Calculated properties

Within PBEsol, cubic TaIrCo4 in F-43m, no. 216 is found to have a net magnetic moment μ of 0.86 μB per atom.
trigonal NaCrSe2 in P-3m1, no. 164 was studied in PBEsol+U+SOC, where its net magnetic moment μ equals 0.75 μB per atom. In experiments on NaCrSe2 (R-3m), the saturation moment per atom is 0.75 μB (single crystal, in a saturating field, 2 K, SQUID magnetometry).
tetragonal Mn3AuN in P-4m2, no. 115 was studied in SCAN, where its net magnetic moment μ equals 0.00 μB per atom.
Within HSE06, Ta2CrGe3C6 in P3m1 (on the lattice of Ta2TiGe3C6) is found to have a net magnetic moment μ of 0.23 μB per atom.
Within mTASK, tetragonal LuRh2Ni in P4/mmm, no. 123 (on the lattice of LuPt2Ni) is found to have a net magnetic moment μ of 0.35 μB per atom.
Within HSE12, monoclinic Ti2ZrMoS8 in P2/m, no. 10 (-2.25% uniaxial strain along [100], other dimensions held) is found to have a net magnetic moment μ of 0.17 μB per atom.
cubic Cs2InCrCl6 in Fm-3m, no. 225 was studied in MVS (remark: not the ground state), where its net magnetic moment μ equals 0.30 μB per atom.
Sc2CrIr9 in P4/mmm was studied in PBEsol, where its net magnetic moment μ equals 0.01 μB per atom.
Within LDA, rhombohedral Co3Ni2Cu2 in R3m, no. 160 (at 9 GPa) is found to have a net magnetic moment μ of 0.81 μB per atom.
hexagonal RbVBr3 in P63/mmc, no. 194 (+1.5% uniaxial strain along [1-100]) was studied in PBEsol, where its net magnetic moment μ equals 0.60 μB per atom.
Within PBEsol, orthorhombic triuranium octoxide (U3O8) in Cmmm, no. 65 (+2.25% biaxial strain in the (010) plane) is found to have a net magnetic moment μ of 0.18 μB per atom.
trigonal Hf2VS2Se4 in P-3m1, no. 164 (-0.8% uniaxial strain along [0001]) was studied in rVV10, where its net magnetic moment μ equals 0.12 μB per atom.
trigonal WTi2O6 in P-31m, no. 162 was studied in TM, where its net magnetic moment μ equals 0.21 μB per atom.
trigonal CoCu2 in P-3m1, no. 164 was studied in LDA, where its net magnetic moment μ equals 0.52 μB per atom.
Within SCAN, orthorhombic VFe in Imma, no. 74 (remark: doubtful) is found to have a net magnetic moment μ of 0.52 μB per atom. When VFe (CuZn type, Pm-3m) is measured, the saturation moment per atom is 0.49 μB (0 K, ordered state).
orthorhombic FeAg2 in Pnma, no. 62 (on the lattice of FePd2) was studied in PBEsol, where its net magnetic moment μ equals 0.87 μB per atom.
Within r2SCAN, tetragonal Pd5Mn2Sb in I4/mmm, no. 139 is found to have a net magnetic moment μ of 0.00 μB per atom.
Within SOGGA11, tetragonal Sr2Mn3Bi2O2 in I4/mmm, no. 139 (spins alternating (100) planes) is found to have a net magnetic moment μ of 0.00 μB per atom.
Within PBEsol, tetragonal Fe6InSb in P4/mmm, no. 123 (+3.6% biaxial strain in the (001) plane, other dimensions held) is found to have a net magnetic moment μ of 1.82 μB per atom.
SnReS4 in C2/m (at 6 GPa) was studied in rSCAN, where its net magnetic moment μ equals 0.00 μB per atom.
Within HSE06, rhombohedral Co3Al2Se6 in R3, no. 146 (spins parallel) is found to have a net magnetic moment μ of 0.82 μB per atom.
Within PBEsol, orthorhombic MnFePtNi in Pmmm, no. 47 (+1.5% biaxial strain in the (001) plane, other dimensions held) is found to have a net magnetic moment μ of 0.00 μB per atom.
Within r2SCAN, orthorhombic FeNi5Pt in Imm2, no. 44 is found to have a net magnetic moment μ of 0.99 μB per atom.
Within r2SCAN, hexagonal iron(II) oxide (FeO) in P63mc, no. 186 (on the lattice of CoO) is found to have a net magnetic moment μ of 2.00 μB per atom.
Within r²SCAN+rVV10, orthorhombic ordered VS0.5Se1.5 in Pmn21, no. 31 is found to have a net magnetic moment μ of 0.36 μB per atom.
Within r2SCAN, tetragonal U3Si2B2 in I4/mmm, no. 139 is found to have a net magnetic moment μ of 0.42 μB per atom.
Within LAK, tetragonal NiPtAuZn in P4/mmm, no. 123 (spins ferromagnetic) is found to have a net magnetic moment μ of 0.18 μB per atom.
trigonal TiVSn2S8 in P-3m1, no. 164 (-3.6% biaxial strain in the (0001) plane, other dimensions held) was studied in rVV10, where its net magnetic moment μ equals 0.08 μB per atom.
Within rMS-RPBEl, tetragonal UPSe in P4/nmm, no. 129 (+2.4% uniaxial strain along [001]) is found to have a net magnetic moment μ of 0.74 μB per atom. When unstrained UPSe (I4/mmm) is measured, the saturation moment per atom is 0.3433 μB (5 K, spontaneous moment from easy-axis magnetisation).
cubic Rb2MgMnF6 in Fm-3m, no. 225 (spins alternating (001) planes) was studied in TPSSh, where its net magnetic moment μ equals 0.00 μB per atom.
Li2CoCrO4 in C2/m (+1.5% uniaxial strain along [001], other dimensions held) was studied in PBEsol, where its net magnetic moment μ equals 0.00 μB per atom.
Within PBEsol, trigonal W3Co4Ag in P3m1, no. 156 (on the lattice of Ti3Co4Ag) is found to have a net magnetic moment μ of 0.49 μB per atom.